formula & symmetry & system & functional & remark & result & measured \\
\hline
MoSSe & P6̄m2, No. 187 & under uniaxial strain of -1% in the [112̄0] direction & optB88-vdW & - & harmonic mean of the directional hole effective masses 0.813 m0 & - \\
ferroelectric orthorhombic zirconium(IV) oxide & - & +3% equibiaxial strain in (100) & PBE & - & harmonic mean of the directional hole effective masses 1.383 m0; E(ε) − E(0) 26.14 meV atom⁻¹; ⟨σ_∥⟩ (tension positive) 12.11 GPa & - \\
CaPbF₄ & R3̄m, No. 166 & - & r2SCAN+rVV10 & - & calculated min. direct gap 5.341 eV & - \\
MgZnNBr & R3m, No. 160 & - & PBE+D3(BJ) & doubtful & harmonic mean of the directional hole effective masses 0.664 m0 & - \\
ordered W₀.₅Mo₀.₅S₂ & P6̄m2, No. 187 & under uniaxial strain of +1.2% in the [0001] direction & LDA & - & atomic volume 17.2 A^3/atom & - \\
wurtzite gallium monophosphide & - & +1.5% equibiaxial strain in (0001) & LDA & - & atomic volume 20.5 A^3/atom & unstrained GaP (F-43m): volume 20.24 Å³/atom (diffraction) \\
TaGe & Pm, No. 6 & - & PET-MAD-S 1.6 (machine-learned potential) & - & atomic volume 17.8 A^3/atom & - \\
cubic caesium lead chloride & Pm3̄m, No. 221 & - & PBEsol & - & Poisson's ratio (Hill) 0.325; polycrystalline longitudinal elastic wave velocity v_l 3.040 km/s; isotropic aggregate V_S 1.549 km/s; Debye temperature from elastic wave velocities 157.2 K & Poisson's ratio 0.373 (cubic perovskite, 323 K, Hill average of single-crystal constants, pulse ultrasonic elastic constants), longitudinal speed of sound 2.594 km/s (cubic perovskite, 323 K, isotropic Hill average from single-crystal constants, pulse ultrasonic elastic constants), transverse speed of sound 1.166 km/s (cubic perovskite, single crystal, 323 K, isotropic Hill average from single-crystal elastic constants, ultrasonic pulse), Debye temperature 119 K (cubic perovskite, single crystal, 323 K, from elastic constants, isotropic Hill average from single-crystal elastic constants, ultrasonic pulse) \\
Ag2Mn2AsSb & P4mm & - & PBEsol & - & atomic volume 17.5 A^3/atom & - \\
CrV₄TaO₁₂ & Cmmm, No. 65 & - & r2SCAN & - & calculated band-gap energy 0.00 eV & - \\
Ge3C & P63mc & +2.25% biaxial strain in the (0001) plane & PBE & - & atomic volume 18.5 A^3/atom & - \\
SnGeAs4Se8 & - & sheet & PBE+D3(BJ) & - & mean distance to the closest neighbouring atom 2.621 angstrom; vertical distance between the top and bottom atoms 10.22 angstrom; unit cell dimension a 3.819 angstrom; unit-cell parameter b 6.627 angstrom; average As-site bond length (6 nearest neighbors) 2.721 angstrom & - \\
Ba2AlNbO6 & Fm-3m & - & PBE & - & Debye temperature from elastic wave velocities 540.9 K & - \\
ordered Ge₀.₅SiSn₀.₅C & Cm, No. 8 & under uniaxial strain of -1% in the [001] direction & SCAN & - & electronic density of states near the Fermi level (within about 0.2 eV) 0.076 states/eV per atom & - \\
CO₂ (carbon dioxide) & R32, No. 155 & - & PBE & - & atomic volume 9.4 A^3/atom & CO2 (Pa-3): volume 14.82 Å³/atom (150 K, diffraction) \\
Mn2GaAlGe2 & P4mm & - & PBE & doubtful: it includes the strain energy of another functional's geometry & E_form -0.12 eV/atom & - \\
NaCl-type strontium monosulfide & - & (110) biaxial strain, ε_∥ = +3.6%, ε_⊥ = 0 & PBE+D3 & - & E(ε) − E(0) 24.21 meV atom⁻¹; ⟨σ_∥⟩ (tension positive) 3.604 GPa & - \\
ScSbO4 & I41/amd & on the lattice of ScPO4 & HSE06 & - & calculated min. direct gap 4.322 eV & - \\
KC & F4̄3m, No. 216 & - & PBEsol & - & electronic density of states near the Fermi level (within about 0.2 eV) 3.417 states/eV per atom; average Fermi velocity 0.861 10⁵ m/s; E − E(I41/acd) 2883 meV atom⁻¹ & - \\
ZrSe₂ (zirconium(IV) selenide) & P4₂/nmc, No. 137 & - & LDA & - & E_form -1.13 eV/atom & - \\
SnGe₂N₄ & Imma, No. 74 & (001) biaxial strain, ε_∥ = +2%, ε_⊥ = 0 & LDA & - & harmonic mean of the directional hole effective masses 0.740 m0 & - \\
Pb₂PTaO₆ & Amm2, No. 38 & - & MACE-MPA-0 (machine-learned potential) & - & lowest q = 0 optical phonon frequency ν_opt (minus sign if imaginary) -105.8 1/cm & - \\
Ga₃Al₃AsP₅ & P1, No. 1 & applied [100]–[001] shear of +3% & HSE06@PBE & - & calculated band-gap energy 2.07 eV & - \\
Pb2ZrSnO6 & Amm2 & - & PBEsol & - & effective mass of electrons 0.33 m0 & - \\
Nb₃W₄ & Cm, No. 8 & applied [010]–[001] shear of +3% & PET-OMat-S (machine-learned potential) & - & E(ε) − E(0) 4.151 meV atom⁻¹; shear stress 2.625 GPa & - \\
cubic strontium tin oxide & - & - & r2SCAN & - & effective mass of electrons 0.21 m0 & - \\
RuS₂ (ruthenium(IV) sulfide) & P4₂/mnm, No. 136 & - & PBEsol & - & calculated band-gap energy 0.00 eV & RuS2 (Pa-3): band gap 1.4 eV \\
CsLuTi₂O₆ & Amm2, No. 38 & under 3 GPa pressure & AM05 & - & harmonic mean of the directional hole effective masses 1.443 m0 & - \\
NbMoSe2S2 & P3m1 & - & GFN1-xTB (tight binding) & - & calculated band-gap energy 0.00 eV & - \\
Co₂Cu & I4/mcm, No. 140 & - & PBE & doubtful: it includes the strain energy of another functional's geometry & E_form 0.42 eV/atom & - \\
Eu₂Mg₇Pr₂Ge₆ & C2/m, No. 12 & - & PBE+U & - & E_form -0.53 eV/atom & - \\
PbHfO₂S & Pmm2, No. 25 & under 12 GPa pressure & PBEsol & - & unit cell dimension a 4.007 angstrom; unit-cell parameter b 4.899 angstrom; c lattice constant 4.007 angstrom; theoretical density 9.495 g/cc; mean distance to the closest neighbouring atom 2.257 angstrom; shortest bond length from O to its first coordination sphere 2.002 angstrom & - \\